B6O (space group R-3m) was studied in r2SCAN+rVV10, where its net magnetic moment μ equals 0.00 μ_B/atom. Within G0W0 from HSE06, KLiZnTe2 (space group I-4m2) (start: HSE06) is found to have a smallest direct quasiparticle gap from G0W0 on top of HSE06 of 3.16 eV and a difference between the lowest direct and fundamental band gaps (E_dir − Eg) from G₀W₀ on top of HSE06 of 0.10 eV. Within r²SCAN, Co8H (space group P-3m1) is found to have a site magnetic moment (max.) of 1.99 Bohr magnetons, a spontaneous magnetization of 1.90 T, an abs(P(EF)) of 59 % and an energy change from FM to the most stable non-FM ordering of 19 meV per magnetic atom. Ba5Bi2O9Cl2 (space group R-3m) was studied in r²SCAN, where its atomic volume equals 22.1 Å^3/atom. NaReN2 (space group R-3m) was studied in r²SCAN, where its bulk elastic modulus equals 163 GPa. Ag3FeCl6 (space group P21/c) was studied in r2SCAN+rVV10, where its atomic volume equals 21.0 Å^3/atom. GaCrV2O6 (space group R3) (start: HSE06) was studied in DFT (HSE06), where its bandgap of the HSE06 calculation used as input to G0W0 equals 2.62 eV. Within r²SCAN, Ca2Hf3O8 (space group C2/m) is found to have a ρ_calc of 6.75 g/cc and an energy of cohesion of 7.16 eV per atom. Na3Al2(PO4)3 (space group Cc) was studied in HSE06, where its theoretical electronic band gap equals 7.10 eV. Within r²SCAN, Th2Rh3Ge5 (space group Ibam) is found to have a theoretical electronic band gap of 0.00 eV. Th3N4 (trithorium tetranitride) (space group R-3m) was studied in HSE06, where its theoretical electronic band gap equals 2.36 eV. When Th3N4 (R-3m) is measured, the band gap is 1.7 eV. Eu2O2S (space group P-3m1) was studied in the free ion's multiplets, where its effective magnetic moment of the free f ion at 300 K equals 3.1 Bohr magnetons.